MoPt3Cu2 in P4/mmm, -0.5% biaxial strain in the (001) plane by DFT-r2SCAN → DOS within ~0.2 eV of E_F 0.550 states/eV per atom, ΔE vs. the undeformed cell 0.570 meV atom⁻¹, direction-averaged in-plane stress σ_ip (positive for tension) -1.426 GPa
monoclinic Sn7S2Se2Te3 in C2/m by PET-OMat-S (machine-learned potential) → modulus of rigidity (Hill average) 20.20 GPa, E_VRH 51.80 GPa, Poisson's ratio (Hill) 0.282, isotropic aggregate V_P 3.372 km/s, transverse wave speed c_T in a polycrystalline solid 1.858 km/s, elastic-constant Debye temperature T_D 200.4 K
cubic Cu3MoTe4 in P-43m by BLYP (remark: doubtful: it includes the strain energy of another functional's geometry) → formation energy 0.10 eV atom⁻¹
tetragonal Ni2PdRhGe2 in P4mm by MACE-MPA-0 (machine-learned potential) → formation energy -0.44 eV atom⁻¹
MnRh2Pt6 in C2/m by DFT-HSE06 (remark: not the ground state; doubtful: it includes the strain energy of another functional's geometry) → formation energy -0.24 eV atom⁻¹
tetragonal Al2MoTi3 in P4/mmm by PBEsol+DMFT → largest lasting magnetic moment of any d shell in the paramagnetic regime 0.221 Bohr magnetons, largest instantaneous d-shell moment m_inst 1.722 Bohr magnetons, quasi-particle mass in units of the bare band mass 1.185
rhombohedral V2Ti2C3 in R3m, at p = 3 GPa by DFT-r2SCAN → relative volume change -1.334 %
Ga8Te5Se3 in Pm, Pm order with 53% unlike pairs by PBEsol+D3(BJ) (remark: doubtful: it includes the strain energy of another functional's geometry) → ΔE relative to the Pm ordered structure (36% unlike pairs) -7.001 meV atom⁻¹
TaPt4Se8Te2 in P3m1 by rVV10 → formation energy -0.35 eV atom⁻¹
hexagonal SrO in P6_3/mmc, (11-20) biaxial strain, ε = +2% by WC → onset energy of strong light absorption (abs. coeff. 10/μm) 3.636 eV, reflectance (589 nm) 12.87 %, refractive index at 589 nm 2.119, extinction coefficient at 589 nm 0.000, refractive index at 193 nm 2.141, extinction coefficient at 193 nm 0.574 [experiment: unstrained SrO (Fm-3m): refractive index 1.8695 (at 600 nm)]
rhombohedral CH6BF4N3 in R3m, at p = 1 GPa by DFT-r2SCAN (remark: doubtful) → harmonic mean of the directional hole effective masses 3.520 m_0
tetragonal Mo3Si2 in P4/mbm by DFT-r2SCAN → bulk modulus B_0 243 GPa
monoclinic SbInO3 in Cm by DFT-HSE06 → formation energy -1.43 eV atom⁻¹
GeTeF6 in R-3, at 10 GPa by DFT-HSE06 → calculated smallest direct gap 3.519 eV, harmonic mean of the directional hole effective masses 0.527 m_0
stishovite (SiO2) in P4_2/mnm by non-SCC DFTB (tight binding) → energy relative to the P3121 phase 164.2 meV atom⁻¹
M'-fergusonite TaErO4, using the ScTaO4 cell parameters by DFT-HSE06 → maximum local spin moment 2.955 Bohr magnetons
monoclinic C28H10F8Se4 in P2_1/c, using the C28H10F8S4 cell parameters by HSE06+D3 → calculated energy band gap 2.02 eV
orthorhombic ordered Mo0.5W0.5Co2Ni in Cmmm, (010) biaxial strain, ε = +1.2% by DFT-HSE06 → DOS within ~0.2 eV of E_F 0.535 states/eV per atom, ΔE vs. the undeformed cell 3.775 meV atom⁻¹, direction-averaged in-plane stress σ_ip (positive for tension) 4.389 GPa
orthorhombic InPSTe2 in Imm2 by SCAN (remark: doubtful) → DOS within ~0.2 eV of E_F 0.294 states/eV per atom
tetragonal NiCuIr4W2 in P4/nmm, under biaxial strain of +3% in the (001) plane, other dimensions fixed by DFT-PBEsol → DOS within ~0.4 eV of E_F 0.715 states/eV per atom, ΔE vs. the undeformed cell 49.73 meV atom⁻¹, direction-averaged in-plane stress σ_ip (positive for tension) 18.12 GPa
MnCr2SiSe6 in R3 by TM → maximum local spin moment 4.226 Bohr magnetons
monoclinic Al6AgNiRh4 in C2/m by MACE-MPA-0 (machine-learned potential) → formation energy -0.83 eV atom⁻¹
rhombohedral Zn3S2Se in R3m by rev-vdW-DF2 → harmonic mean of the directional hole effective masses 0.332 m_0
C3H5NTe2 in P-1 by HSE06+D3(BJ) → calculated smallest direct gap 2.784 eV, modulus of rigidity (Hill average) 4.73 GPa, E_VRH 12.32 GPa, Poisson's ratio (Hill) 0.303